DFT results

InGa3O6 (R3) (+1.5% uniaxial strain along [0001]) was studied in LDA, where its calculated band gap equals 2.07 eV. When In0.5Ga1.5O3 (alloy, monoclinic beta-Ga2O3 type (dominant), C2/m) is measured, the band gap is 4.55 eV (film). A two-dimensional crystal of WMoO6 was studied in PBE (remark: doubtful: the gap is so narrow that the bands may be crossed or inverted), where its calculated band gap equals 0.06 eV. Within LDA, orthorhombic TaW3S8 (Pmm2) (ε_biax = -3% in the (010) plane) is found to have a calculated band gap of 0.00 eV. rhombohedral MgZnSn2O6 (R3) (at 2 GPa) was studied in HSE06@PBE, where its calculated band gap equals 3.83 eV.